Simulation summary

Within rigid-ion Morse (force field), SnSi3O8 (C2) is found to have a volume per atom of 15 Å3/atom.
Within HSE06@PBE, Cd3F2Br4 (I4/mmm) is found to have a computed band gap of 2.8 eV.
Within r2SCAN, delafossite AlCuO2 (R-3m) (remark: doubtful) is found to have a direction-averaged hole mass m_h (harmonic mean) of 2.095 m_e. In the lab, AlCuO2 (R-3m) shows a hole mass of 0.6 m_e (delafossite 3R, single crystal, in the basal plane, 300 K, ARPES).
Within PBE+U, Sr2NiF6 (Cmce) is found to have a volume per atom of 15 Å3/atom.
Na2TaNbO6 (R3) was studied in PBEsol, where its computed band gap equals 2.6 eV.
Within rigid-ion Morse (force field), Sn2SrBa3O8 (Amm2) is found to have a shear modulus (VRH average) of 49.86 GPa, a modulus of elasticity (Hill average) of 128.6 GPa, a Poisson's ratio (Voigt–Reuss–Hill average) of 0.289, a v_L (polycrystal) of 5.130 km/s, a speed of sound (shear waves, polycrystal) of 2.793 km/s and a Debye temperature from elastic constants of 367.7 K.
ordered Si0.5Ge0.5 (Pmma) (-3% (100) biaxial strain, out-of-plane dimension fixed) was studied in PET-OMAD-S (machine-learned potential), where its softest optical mode frequency at q = 0 (negative if unstable) equals 77.04 cm-1.
Within PET-OMat-S (machine-learned potential), MnCr3S4 (P2/m) (remark: not the ground state; without LO-TO splitting) is found to have a top zone-centre optical mode of 319 cm-1.